Computed values

cubic Ge1 Li1 Lu1 Pd1 [F-43m]; DFT (LDA) (remark: doubtful: it includes the strain energy of another functional's geometry); formation enthalpy: -0.77 eV/atom
orthorhombic Bi1 Ge1 Hg1 Sb1 [I2_12_12_1], 1 + 1 superlattice; OFR2 (remark: doubtful: it includes the strain energy of another functional's geometry); formation enthalpy: 0.15 eV/atom
tetragonal Ba1 Pd1 Ru1 Si2 [I-4m2]; rSCAN; formation enthalpy: -0.69 eV/atom
rhombohedral Al2 Ir1 Pt1 [R-3m], 2 + 2 superlattice; DFT (r2SCAN); formation enthalpy: -0.98 eV/atom
monoclinic Al1 Cu2 Ga1 N2 Sr2 [P2_1/m], 2 + 2 superlattice; PET-MAD-S 1.6 (machine-learned potential); formation enthalpy: -0.57 eV/atom
orthorhombic Co1 Cu2 Ta1 [Pmmn]; SevenNet-0 (machine-learned potential) (remark: doubtful: it relaxed to a cell whose proportions differ from the given one's by over 8%); formation enthalpy: -0.03 eV/atom
D019 Ti3Sn [P6_3/mmc]; DFT (r2SCAN); formation enthalpy: -0.33 eV/atom
cubic Al1 Ni2 Ta1 [Fm-3m]; DFT (r2SCAN); formation enthalpy: -0.47 eV/atom
orthorhombic Ni1 Rh1 Ta2 [Pmm2], 3 + 3 superlattice; DFT-PBEsol; formation enthalpy: -0.30 eV/atom
orthorhombic LuGe (lutetium monogermanide) [Cmcm]; N12; formation enthalpy: -0.88 eV/atom
HfTaS2Se2 [Cm]; r2SCAN+rVV10; formation enthalpy: -1.36 eV/atom
B2 RhGa [Pm-3m]; RPA@r2SCAN; formation enthalpy: -0.74 eV/atom; vs expt.: formation enthalpy -146 kJ/mol, or -0.759 eV per atom (give or take 0.024, by direct synthesis calorimetry)
orthorhombic La1 P4 Sc3 [Cmmm]; hybrid DFT (HSE06) (remark: doubtful: it includes the strain energy of another functional's geometry); formation enthalpy: -1.63 eV/atom
monoclinic Cu2GeSe3 (copper germanium selenide) [Cc]; DFT-PBEsol; formation enthalpy: -0.23 eV/atom; vs expt.: formation enthalpy -173.9 kJ/mol (powder, 298 K, EMF with a solid Cu+ electrolyte)
A15 trimolybdenum silicide; r2SCAN+SOC; formation enthalpy: -0.33 eV/atom; vs expt.: formation enthalpy -113 kJ/mol, or -0.293 eV/atom
MgCu2-type ZrV2; hybrid DFT (HSE06); formation enthalpy: 0.12 eV/atom